- As2Te2Se [R-3m, No. 166], temperature: 900, bands: hse06, carriers: electrons, doping: 19: strained cells' stresses (r²SCAN+rVV10) longitudinal modulus, as AMSET was given it 67 GPa
- Sn4NiDy [Cmmm, No. 65]: r2SCAN shear modulus 33 GPa, Young's modulus 85 GPa
- moissanite-6H (silicon carbide): strained cells' stresses (r²SCAN) longitudinal modulus, as AMSET was given it 498 GPa
- Ti2CoCaO6 [P4_2/nmc, No. 137]: r²SCAN+U shear modulus 118 GPa, Young's modulus 298 GPa
- Ag3Ti3C2 [R-3m, No. 166]: r2SCAN formation energy -0.5 eV/atom
- half-Heusler IrTaGe(331) surface: r2SCAN (remark: may be polar) surface energy 2.5 J/m2
- CaMg2N2 (calcium magnesium nitride) [P-3m1, No. 164]: HSE06 net magnetic moment 0.0 μB/atom
- YLaSb2Se6 [P2_1/c, No. 14]: TASK calculated excess of the least direct gap over the band gap in TASK 0.00 eV
- HfO2 [Pbca]: HSE06 calculated band gap 5.7 eV; vs experiment: HfO2 (phase not stated): band gap = 5.8 eV (approximate)
- RhSbTe [P213], temperature: 600, bands: hse06, carriers: electrons, doping: 19: phonons at Γ and the response to a field (r²SCAN) static permittivity, as AMSET was given it 29.5, polar phonon's effective energy 25 meV
- Tm3O4F [C2/c, No. 15]: HSE06 (remark: 4f levels left out) calculated least direct gap 5.72 eV
- CuAsTeSe [Pnma, No. 62], temperature: 600, bands: hse06, carriers: holes, doping: 19: perturbation theory (r²SCAN) electronic permittivity, as AMSET was given it 17.4
- Rh5Al3Mn2Be2Se16(101) surface [P2/m, No. 10]: r2SCAN (remark: may be polar) surface energy 0.7 J/m2
- MgGe(100) surface [P4/mmm, No. 123]: r2SCAN work function 3.9 eV
- ordered Zr0.5Ti0.5O2 [P2_12_12, No. 18]: HSE06 formation energy -3.3 eV/atom; vs experiment: ZrTiO4 (alloy, Pbcn): formation enthalpy = -2024 kJ/mol, or -3.497 eV/atom (298 K, oxide-melt solution calorimetry)
- WMoSe4 [Pmma]: DD-RSH-CAM with spin-orbit coupling calculated excess of the least direct gap over the band gap by DD-RSH-CAM 0.13 eV
- Y3LaBaSi3O13 [P6_3, No. 173]: HSE06 calculated band gap 6.1 eV
- CsTi3GeBi4 [P6/mmm, No. 191]: r2SCAN formation energy -0.4 eV/atom
- CuAg2AsS4 [C2, No. 5]: Boltzmann equation in r²SCAN share of the lattice thermal conductivity that is tunnelling between modes at 300 K by the Boltzmann equation in r2SCAN 61.00 %, ratio of the best direction's lattice thermal conductivity to the worst's at 300 K by the Boltzmann equation in r2SCAN 1.21, lattice thermal conductivity in its worst direction at 300 K by the Boltzmann equation in r2SCAN 0.29 W/(m K), mean width of the phonons, as a share of their frequency, at 300 K by the Boltzmann equation in r2SCAN 7.10 %, mean lattice thermal conductivity in r2SCAN at 300 K 0.33 W/(m K)
- AlScY2N [P4/mmm, No. 123], spin-orbit: if heavy: r2SCAN logarithmic mean energy of the phonons that couple in r2SCAN, with any correction for spin-orbit coupling 21.9 meV, product of λ and the phonons' mean square energy in r2SCAN, with any correction for spin-orbit coupling 232 meV²
- Nb2TaTi [Fm-3m, No. 225]: r2SCAN density 9.65 g/cm³, energy above competing phases 51 meV/atom, cohesive energy 6.33 eV/atom, states at Fermi level 1.46 per eV per atom
- ZrOsSb [F-43m]: r2SCAN density 10.48 g/cm³, energy above competing phases 72 meV/atom, cohesive energy 5.92 eV/atom, states at Fermi level 1.28 per eV per atom
- Al4Si3O12 [I4122], (103) surface: r2SCAN surface energy 1.2 J/m2
- RhO2 (rhodium dioxide) [I4/m, No. 87]: PBEsol (remark: the magnetic order is undecided) largest atomic moment 0.20 μB, magnetisation 0.00 T, size of the spin polarisation at Fermi level 0.00 %, lead of parallel spins over the best other order -4 meV per magnetic atom
- In3AgCs2Te6 [C2/c, No. 15]: r²SCANh calculated band gap 2.0 eV
- AgSrP [P6_3/mmc, No. 194]: r²SCAN+rVV10 (remark: without LO-TO splitting) highest zone-center phonon frequency 249 cm-1
- GaIn2Mg5 [I4/mcm, No. 140]: r2SCAN ratio of the second-greatest to the greatest of the three principal plasma energies 0.91, share of sunlight that a flat surface absorbs 15 %, transmittance of daylight through a film 10 nm thick 19 %, plasmonic quality −ε1/ε2 at 532 nm 2.01, reflectance at 532 nm 84 %, contrast of the reflectance between polarisations at 532 nm 4 points
- Tc5Mo3Zr4 [P-6m2, No. 187]: r2SCAN net magnetic moment 0.0 μB/atom
- SnZn7P6 [P4_2/nmc, No. 137], temperature: 300: Boltzmann equation in PET-MAD, on a structure that the potential relaxed and DFT didn't mean width of the phonons, as a share of their frequency, at 300 K by the Boltzmann equation in a learned potential 10.09 %
- Hf2Ba3O7 [I4/mmm, No. 139]: r2SCAN density 7.70 g/cm³, energy above competing phases -1 meV/atom, cohesive energy 6.75 eV/atom
- Zn5Cs2As4 [Cmcm, No. 63], temperature: 300: Boltzmann equation in r²SCAN mean width of the phonons, as a share of their frequency, in r2SCAN at 300 K 8.0 %
- FeTe (iron telluride) [Cmme, No. 67]: r2SCAN volume 27 Å³/atom; vs experiment: FeTe (P63/mmc): volume = 17.67 Å³/atom (diffraction)